AuGaY (P6₃/mmc, #194) by PET-OMat-S (machine-learned potential) → polycrystalline shear modulus in the Voigt-Reuss-Hill approximation 41.24 GPa, modulus of elasticity (Hill average) 106.2 GPa, Poisson's ratio (Voigt–Reuss–Hill average) 0.288, isotropic aggregate V_P 3.855 km s⁻¹, polycrystalline transverse sound velocity 2.103 km s⁻¹, Debye temperature from elastic wave velocities 252.7 K
In₂N₃Sc (P3̄m1, #164) by PET-OMat-S (machine-learned potential) → polycrystalline shear modulus in the Voigt-Reuss-Hill approximation 95.92 GPa, modulus of elasticity (Hill average) 242.6 GPa, single-crystal elastic constant C11 327.7 GPa, single-crystal elastic constant C12 107.6 GPa, single-crystal elastic constant C13 89.17 GPa, single-crystal elastic constant C33 318.9 GPa
antifluorite Na₂Se by PBEsol → polycrystalline shear modulus in the Voigt-Reuss-Hill approximation 15.53 GPa, modulus of elasticity (Hill average) 38.70 GPa, single-crystal elastic constant C11 46.25 GPa, single-crystal elastic constant C12 15.01 GPa, single-crystal elastic constant C44 15.46 GPa
Au₂Lu (I4/mmm, #139) by PET-OMAD-S (machine-learned potential) → polycrystalline shear modulus in the Voigt-Reuss-Hill approximation 41.81 GPa, modulus of elasticity (Hill average) 111.3 GPa, single-crystal elastic constant C11 134.4 GPa, single-crystal elastic constant C12 95.56 GPa, single-crystal elastic constant C13 80.53 GPa, single-crystal elastic constant C33 216.2 GPa
Ag₂AuIn (P4/mmm, #123) by SevenNet-0 (machine-learned potential) → polycrystalline shear modulus in the Voigt-Reuss-Hill approximation 9.74 GPa, modulus of elasticity (Hill average) 28.22 GPa, single-crystal elastic constant C11 106.8 GPa, single-crystal elastic constant C12 88.69 GPa, single-crystal elastic constant C13 80.82 GPa, single-crystal elastic constant C33 101.0 GPa
BrF₃Rb₄ (Pm3̄m, #221) by PBE → polycrystalline shear modulus in the Voigt-Reuss-Hill approximation 9.81 GPa, modulus of elasticity (Hill average) 24.90 GPa, Poisson's ratio (Voigt–Reuss–Hill average) 0.269, isotropic aggregate V_P 3.079 km s⁻¹, polycrystalline transverse sound velocity 1.731 km s⁻¹, Debye temperature from elastic wave velocities 183.9 K
BN (F4̄3m, #216) by PBEsol → polycrystalline shear modulus in the Voigt-Reuss-Hill approximation 388.2 GPa, modulus of elasticity (Hill average) 872.0 GPa, single-crystal elastic constant C11 792.2 GPa, single-crystal elastic constant C12 182.2 GPa, single-crystal elastic constant C44 456.2 GPa; vs expt.: shear modulus 399 GPa (zincblende, single crystal, Brillouin scattering), Young's modulus 909.05 GPa (cubic, 298 K, isotropic aggregate average from single-crystal elastic constants), C11 820 GPa (cubic, 298 K), C12 190 GPa (cubic, 298 K), C44 480 GPa
Ga₃Ge₂H₃SiSr₃ (R3, #146) by PBEsol → polycrystalline shear modulus in the Voigt-Reuss-Hill approximation 43.40 GPa, modulus of elasticity (Hill average) 102.5 GPa, highest Gamma-point phonon wavenumber of the calculated cell 1134 cm^-1, ΔE_mix vs. P3m1 SrGaGeH and P3m1 SrGaSiH 0.058 meV/atom, Poisson's ratio (Voigt–Reuss–Hill average) 0.180, isotropic aggregate V_P 4.781 km s⁻¹